Nb1 W2 (space group No. 69), +2.4% biaxial strain in the (001) plane by LAK → density of states within about 0.2 eV of the Fermi level 0.460 states/eV per atom, mean Fermi velocity 7.152 10⁵ m/s
A15 V₃Sb by rVV10 → density of states within about 0.2 eV of the Fermi level 0.684 states/eV per atom
D022 TiAl₃ by LDA → density of states within about 0.2 eV of the Fermi level 0.413 states/eV per atom, mean Fermi velocity 4.764 10⁵ m/s
CoCdB2 (space group Amm2), at 5 GPa by LDA → density of states within about 0.2 eV of the Fermi level 0.524 states/eV per atom, mean Fermi velocity 3.052 10⁵ m/s
Mo1 N3 Zr2 (space group No. 164) by GGA-PBE → density of states within about 0.2 eV of the Fermi level 0.521 states/eV per atom
I1 In2 Sb1 (space group No. 187) by LDA → density of states within about 0.2 eV of the Fermi level 0.391 states/eV per atom
Nb2CAs MAX phase (space group P63/mmc), -1.2% biaxial strain in the (0001) plane by LDA+SOC → density of states within about 0.2 eV of the Fermi level 0.379 states/eV per atom
Mo1 Se4 Zr1, isolated sheet by GGA-PBEsol (remark: doubtful) → density of states within about 0.2 eV of the Fermi level 0.615 states/eV per atom
C1 Ru2 Te1 (space group No. 31), +1.6% biaxial strain in the (001) plane by LAK → density of states within about 0.2 eV of the Fermi level 0.482 states/eV per atom
ZrW4N5 (space group I4/m) by optB88-vdW (remark: doubtful) → density of states within about 0.2 eV of the Fermi level 0.361 states/eV per atom
Mo3 W4 (space group No. 107) by GGA-PBEsol → density of states within about 0.2 eV of the Fermi level 0.791 states/eV per atom
Cu2 Ge1 Te3 (space group No. 44), -1% biaxial strain in the (100) plane by GGA-PBE → density of states within about 0.2 eV of the Fermi level 0.187 states/eV per atom
TaWTe4, sheet, -1.5% biaxial strain in its plane by WC → density of states within about 0.2 eV of the Fermi level 0.668 states/eV per atom
hcp La (space group P63/mmc) by r²SCAN → density of states within about 0.2 eV of the Fermi level 1.811 states/eV per atom
Mo1 Re1 Se4, isolated sheet, +0.75% uniaxial strain along a shortest lattice vector by optB88-vdW → density of states within about 0.2 eV of the Fermi level 0.508 states/eV per atom
Co (space group No. 225) by r²SCAN → density of states within about 0.2 eV of the Fermi level 0.669 states/eV per atom, mean Fermi velocity 5.363 10⁵ m/s, spin polarisation near the Fermi level -61.31 %, largest spin moment on one atom 1.946 μB [measured: Co (cubic close-packed (fcc), nanocrystalline, Fm-3m): ordered moment = 1.8 μB (film, 21.6 nm, for Co, 300 K, SQUID magnetometry)]
C40 VSi₂ by PW91 → density of states within about 0.2 eV of the Fermi level 0.575 states/eV per atom
Co1 Ni2 Si6 (space group No. 71) by LDA → density of states within about 0.2 eV of the Fermi level 0.152 states/eV per atom
Mn1 Sn2 (space group No. 140), -0.75% biaxial strain in the (100) plane by LDA (VWN) → density of states within about 0.2 eV of the Fermi level 0.602 states/eV per atom, spin polarisation near the Fermi level -31.68 %, largest spin moment on one atom 2.012 μB [measured: unstrained Mn1 Sn2 (CuAl2 (C16) type, I4/mcm): ordered moment = 2.36 μB (for Mn, 77 K, neutron diffraction)]
InCuO (space group Cmme) by GGA-PBEsol (remark: doubtful) → density of states within about 0.2 eV of the Fermi level 0.103 states/eV per atom
Mo1 Nb1 S4, isolated sheet, +0.75% uniaxial strain in its plane, at right angles to a shortest lattice vector by GGA-PBE → density of states within about 0.2 eV of the Fermi level 0.475 states/eV per atom
Ni1 Pt1 (space group No. 166), +4.5% shear strain between [0001] and [11-20] by GGA-PBEsol → density of states within about 0.2 eV of the Fermi level 1.444 states/eV per atom, mean Fermi velocity 3.365 10⁵ m/s, spin polarisation near the Fermi level -65.69 %, largest spin moment on one atom 0.755 μB, energy relative to the unstrained cell 8.231 meV/atom, shear stress 4.414 GPa [measured: unstrained Ni0.5Pt0.5 (alloy, Fm-3m): ordered moment = 0.28 μB (for Ni, magnetic diffuse neutron scattering)]
Li3AuI4 (space group I4/mmm) by LDA (VWN) → density of states within about 0.2 eV of the Fermi level 0.092 states/eV per atom
Cu1 Mg1 O2 (space group No. 187), -1% biaxial strain in the (0001) plane by PBEsol+U → density of states within about 0.2 eV of the Fermi level 0.365 states/eV per atom, mean Fermi velocity 3.269 10⁵ m/s, energy relative to the unstrained cell 2.030 meV/atom, mean in-plane stress, positive in tension -2.696 GPa